Calculated properties

We ran TM on InPS4 [No. 82] (+1% [001] uniaxial strain) and found that its V/N is 23.6 A^3/atom. Measurements on unstrained InPS4 (I-4) find a volume of 23.87 Å³/atom (diffraction). We ran SevenNet-0 (machine-learned potential) on Ca3Zn2P4 [No. 12] and found that its V/N is 20.7 A^3/atom. When Li2TlGaS4 [No. 82] (constrained to the Li2TlGaSe4 lattice) is calculated with GW (G₀W₀@PBEsol), the theoretical E_g is 2.60 eV. We ran DFT (PBEsol) on VMo5 [No. 65] and found that its λ_e-ph is 0.291 and its electron mean free path at 300 K is 15.13 nm. We ran DFT (PBEsol) on RhNiAl2 [No. 225] and found that its formation enthalpy is -0.82 eV/atom. We ran HSE06+D3 on Ir4SO3Cl4 [P3m1] (remark: doubtful: the cell and its end members may not have kept one structure) and found that its formation energy referenced to the P3m1 phases of IrSCl and IrOCl is 8.094 meV atom⁻¹. We ran r2SCAN meta-GGA on SnZrF6 [No. 148] and found that its density is 3.127 g/cm³, its average nearest-neighbor distance is 2.065 angstrom, its a-axis lattice constant is 6.242 angstrom, its c is 15.29 angstrom and its average distance from the F site to its first coordination shell is 2.017 angstrom. As measured, SnZrF6 (phase not stated) has a density of 4.21 g/cm³ (298 K). We ran r2SCAN meta-GGA on Sr2Au [No. 225] and found that its density is 5.566 g/cm³, its average nearest-neighbor distance is 3.304 angstrom, its a-axis lattice constant is 7.630 angstrom and its Sr-site bond length averaged over the 4 nearest neighbours is 3.304 angstrom. When CdZn5Te6 [No. 160] is calculated with DFT-LDA, the hole conductivity effective mass (directional harmonic mean) is 0.250 mₑ. When MnFeB2 [No. 38] (under biaxial strain of +4.5% in the (001) plane) is calculated with HISS (remark: doubtful), the elastic strain energy is 32.13 meV atom⁻¹ and the average in-plane normal stress (+ tensile, − compressive) is 11.92 GPa. When LaAgBi2 [No. 129] is calculated with DFT (PBEsol), the formation enthalpy is -0.63 eV/atom. When SbTe5 [P2/m] (+2% biaxial strain in the (001) plane) is calculated with r2SCAN meta-GGA, the D(E) averaged from about 0.2 eV below to about 0.2 eV above E_F is 0.446 states/eV per atom, the elastic strain energy is 3.067 meV atom⁻¹ and the average in-plane normal stress (+ tensile, − compressive) is 0.759 GPa. When TiNiAl2 [No. 63] is calculated with PET-OMAD-S (machine-learned potential), the V/N is 14.2 A^3/atom. When RaAl2H6 [No. 160] is calculated with r2SCAN meta-GGA (remark: without LO-TO splitting), the highest optical phonon frequency at Γ is 1778 cm^-1. When CaMg2S3 [No. 164] is calculated with WC (remark: doubtful: it includes the strain energy of another functional's geometry), the formation enthalpy is -1.73 eV/atom. When Cd5SSe2Te2 [No. 160] is calculated with Stillinger-Weber (force field) (remark: without LO-TO splitting), the highest optical phonon frequency at Γ is 345 cm^-1.